Simulation summary

PET-OMat-S (machine-learned potential) predicts that the (11-20) surface of AgCrTe2 (space group P-3m1) (8.3 Å film) has a surface energy of 0.36 J/m2. DFT (PBE) gives the (100) surface of ScNbO4 (space group Pmn21) (8.5 Å film) a computed smallest direct gap of 2.561 eV. In experiments on bulk ScNbO4 (monoclinic wolframite-type, P2/c), the band gap is 4.8 eV (powder, UV-vis diffuse reflectance). DFT-LDA predicts that a neutral Ag-on-Y antisite in YAu4Ag (space group F-43m) (24-atom cell) has a density of states within about 0.4 eV of the Fermi level of 0.409 states/eV per atom. DFT-LDA gives Mo2ZrTiO8 (space group C222) (remark: doubtful: it includes the strain energy of another functional's geometry) a formation energy of -2.83 eV/atom. PET-OMAD-S+D3(BJ) (machine-learned potential) gives the Cs2HfS3(010) surface (space group P21/m) (slab thickness = 3.9 Å) a surface energy of 0.36 J/m2. vdW-DF2 gives nitrogen at the oxygen position (site 3 of 3) in GeSi3O8 (space group Cmmm) (6.25% N doping) a net spin moment of the cell of 1 μB and a largest spin moment on one atom of 0.809 μB. DFT (PBEsol) gives a neutral hydrogen interstitial defect in Cu2GaAlO4 (space group C2/m) (biaxially strained by +2.4% in the (10-10) plane, cell of 32 atoms) a largest shift of a host atom of 0.038 Å. DFT (PBEsol) gives the Ta2VC3(010) surface (space group Immm) (slab thickness = 6.5 Å) (remark: doubtful) a density of states within about 0.2 eV of the Fermi level of 0.475 states/eV per atom. DFT (PBEsol) gives a neutral antimony-on-arsenic antisite defect in InGa2AsSb2 (space group P3m1) (24-site supercell) a mean outward shift of the defect site's first shell of neighbours of 0.119 Å and a largest shift of a host atom of 0.173 Å. MACE-MPA-0+D3(BJ) (machine-learned potential) gives Sc2AlInN4 (space group Pmmm) a shear modulus (Hill average) of 136.8 GPa, a Young's modulus (Hill average) of 338.6 GPa, a highest zone-centre vibration of the computed cell of 598.0 cm⁻¹, an energy of mixing from Sc3InN4 and Al3InN4 in the Pmmm structure of 40.52 meV/atom, a Poisson's ratio (Hill average) of 0.238 and a longitudinal speed of sound in a polycrystal of 8.537 km/s. DFT (PBEsol) predicts that the (010) surface of Fe3NiSi2 (space group Amm2) (3.9 Å film) has a mean distance to the nearest neighbour of 2.322 Å, a distance between the film's outermost nuclei of 2.373 Å and a shortest distance between two atoms of 2.297 Å. DFT-LDA predicts that Cd substituting for Sc in YScGaN3 (space group P3m1) (1 in 4) has a computed widest gap near the Fermi level of 1.018 eV and a computed gap between filled and empty levels of 0.000 eV. DFT (PBE) gives the (010) surface of Al3PAs2 (space group Imm2) (6.0 Å film) an electron affinity of 5.05 eV. r2SCAN+rVV10 gives a sheet of Sb2Se2Te (space group R3m) (1 layer) (remark: doubtful) an ionization energy of 5.63 eV. PBEsol+D3 gives the Ga3AlP2As2(010) surface (space group Cm) (slab thickness = 6.0 Å) a computed band gap of 0.39 eV. TPSS gives In2AsN (space group P4/mmm) (remark: doubtful) a density of states within about 0.4 eV of the Fermi level of 0.361 states/eV per atom. DFT (PBE) gives TaV3Zr4C4N4 (space group P3m1) (remark: doubtful: it includes the strain energy of another functional's geometry) a formation energy of -0.61 eV/atom. PBE+D3 gives the (11-20) surface of Cd5SSe2Te2 (space group R3m) (6.7 Å film) (remark: doubtful: it includes the strain energy of another functional's geometry) a surface energy of 0.41 J/m2. r2SCAN meta-GGA gives Cs4ZnHgCl8 (space group Pm) (remark: doubtful: it includes the strain energy of another functional's geometry) a formation energy of -1.80 eV/atom. DFT (PBEsol) gives the HfMoSi(010) surface (space group Pnma) (slab thickness = 3.5 Å) a mean distance to the nearest neighbour of 2.464 Å, a distance between the film's outermost nuclei of 2.079 Å and a shortest distance between two atoms of 2.253 Å. r2SCAN+rVV10 predicts that silicon at the arsenic position in Na3AsSe3 (space group P213) (substitution level 1/4) (remark: doubtful: it includes the strain energy of another functional's geometry) has a substitution energy of 0.00 eV. MACE-MPA-0 (machine-learned potential) predicts that Y4O4TeSe (space group Cmmm) has a volume of 18.6 Å³/atom. r2SCAN meta-GGA predicts that the Li4PH(001) surface (space group I41/a) (slab thickness = 15.1 Å) has a computed smallest direct gap of 1.874 eV. DFT (PBE) gives the (100) surface of Si3C2Ge (space group Imm2) (6.5 Å film) an electron affinity of 4.71 eV. MACE-MPA-0 (machine-learned potential) predicts that scandium at the zirconium position in Zr2Si (dizirconium silicide) (space group I4/mcm) (substitution level 1/16) has a substitution energy of 0.41 eV. DFT (PBE) gives Pt substituting for Ni in RuNiAl2 (space group Fm-3m) (1 in 8) a lattice constant a of 5.919 Å, a mean distance from the doped site to its 8 nearest neighbours of 2.611 Å and a change in volume per atom of 1.081 %. PBE+D3(BJ) predicts that a 2D sheet of WMoSe2Te2 (space group Pm) (number of layers: 1) has an ionization energy of 4.87 eV. DFT-LDA predicts that MoWO6 (space group P4mm) has a volume of 13.6 Å³/atom. Stillinger-Weber (force field) predicts that ZnSe (zinc selenide) has a volume of 22.8 Å³/atom. In experiments on it, the volume is 22.76 Å³/atom (diffraction). PET-OMAD-S (machine-learned potential) gives PbSi2C2Sn (space group Cm) a volume of 18.1 Å³/atom. DFT (PBEsol) predicts that InGaP2 (space group Pmn21) has a highest zone-centre vibration of the computed cell of 363.6 cm⁻¹. DFT-LDA gives Ga substituting for Si in Ti2SiGe (space group C2/m) (1 in 7) (remark: doubtful: it includes the strain energy of another functional's geometry) a substitution energy of 0.09 eV.